DFT results

According to DFT (r2SCAN), tetragonal LiFe₂BiO₄ [P4/nmm] has a net magnetization of 0.00 μB/atom. According to vdW-DF2, monoclinic Mn₂Rh₂SbIn₃ [Pm] (at the lattice parameters of Mn₂Rh₂SbBi₃) has a net magnetization of 0.00 μB/atom. At the DFT (r2SCAN) level, rhombohedral Mn₂Ni₄InGa [R3̄m] (-3.6% strain along [11̄00], no Poisson relaxation) shows a net magnetization of 1.13 μB/atom. Experiment gives unstrained Mn2Ni4InGa (alloy, Fm-3m) a saturation moment per atom of 1.034 μB (6 K, SQUID magnetometry). At the TPSS level, Ca3MnReO7 [I4mm] (remark: doubtful) shows a net magnetization of 0.24 μB/atom. According to DFT (PBEsol), MoP [F-43m] has a net magnetization of 0.40 μB/atom. At the DFT (PBE) level, trigonal Fe₃Co₄Ni₂Sn₃ [P3̄m1] shows a net magnetization of 1.19 μB/atom. At the DFT (PBEsol) level, tetragonal Ti₅Co₁₁ [P4mm] ((100) in-plane biaxial strain of +1.6%) shows a net magnetization of 0.43 μB/atom. At the DFT (r2SCAN) level, monoclinic Ca₂CoAs₂O₈ [C2/m] shows a net magnetization of 0.00 μB/atom. At the DFT (PBE) level, LaFe2B2 [Fddd] shows a net magnetization of 0.01 μB/atom. According to DFT (PBEsol), tetragonal Mn₃Pt [P4̄m2] ((001) in-plane biaxial strain of -2.25%, no out-of-plane cell relaxation) has a net magnetization of 0.00 μB/atom. According to DFT (PBE), tetragonal Ca₂MnIn₈ [P4/mmm] has a net magnetization of 0.00 μB/atom. According to DFT (PBE), Ba2RuNbO6 [Fm-3m] has a net magnetization of 0.10 μB/atom. At the optB86b-vdW level, hexagonal ThFe₂H₂ [P6/mmm] shows a net magnetization of 0.78 μB/atom. According to DFT (PBE), orthorhombic Lu₄Ni₂C₅ [Pmm2] has a net magnetization of 0.00 μB/atom. At the revTPSS level, hexagonal CoCu [P6₃/mmc] ((0001) in-plane biaxial strain of +1.5%, no out-of-plane cell relaxation) shows a net magnetization of 0.82 μB/atom. According to DFT (PBEsol), a sheet of Zr₂VWSe₈ (+2.4% equibiaxial in-plane strain) (remark: not the ground state; doubtful) has a net magnetization of 0.16 μB/atom. According to DFT (PBE), monoclinic NbTaV₂O₈ [Pm] ((001) in-plane biaxial strain of +0.5%) has a net magnetization of 0.33 μB/atom. According to DFT (PBE), cubic Ni₂VSb [Fm3̄m] (at the lattice parameters of Ni₂MnSb) has a net magnetization of 0.41 μB/atom. At the rSCAN level, B2 CoFe [Pm-3m] shows a net magnetization of 2.39 μB/atom. Measurements on it find a saturation moment per atom of 2.42 μB (magnetization). At the DFT (r2SCAN) level, monoclinic FePtGe₂ [P2₁] ((001) in-plane biaxial strain of +2.4%, no out-of-plane cell relaxation) shows a net magnetization of 0.00 μB/atom. According to DFT (PBE), rhombohedral Mn₂AlNbS₆ [R3] has a net magnetization of 0.60 μB/atom. According to LDA (VWN), orthorhombic Fe₄Co₃Ni [Cmmm] (+1.5% strain applied along the [010] axis) has a net magnetization of 2.09 μB/atom. At the PW91 level, cubic EuTiO₃ [Pm3̄m] shows a net magnetization of 1.37 μB/atom. When EuTiO3 (perovskite, slightly tetragonal at low temperature, I4/mcm) is measured, the saturation moment per atom is 1.346 μB (powder, SQUID magnetometry). According to DFT (PBEsol), orthorhombic MnCoPtNi [Imma] ((001) in-plane biaxial strain of -3%, no out-of-plane cell relaxation) has a net magnetization of 1.16 μB/atom. According to DFT (PBE), triclinic CaCuV₄O₁₂ [P1̄] ((001) in-plane biaxial strain of -1.5%) has a net magnetization of 0.06 μB/atom. According to rev-vdW-DF2, trigonal GeReSe₄ [P3m1] (under 1.5 GPa) has a net magnetization of 0.11 μB/atom. According to DFT (r2SCAN), monoclinic KMnCu₂F₇ [C2/m] has a net magnetization of 0.57 μB/atom. According to DFT (PBEsol), hexagonal BaFe₂S₄ [P6₃22] has a net magnetization of 0.00 μB/atom. At the DFT (PBE) level, KLaRu2O6 [P4/mmm] shows a net magnetization of 0.09 μB/atom. According to optB86b-vdW, hexagonal Co₄GePt [P6̄m2] has a net magnetization of 0.93 μB/atom. According to DFT (PBE), CrAlO2Cl2 [Pmm2] has a net magnetization of 0.50 μB/atom. According to DFT (PBE), Mo6Fe7Co4C5 [C2/m] has a net magnetization of 0.56 μB/atom.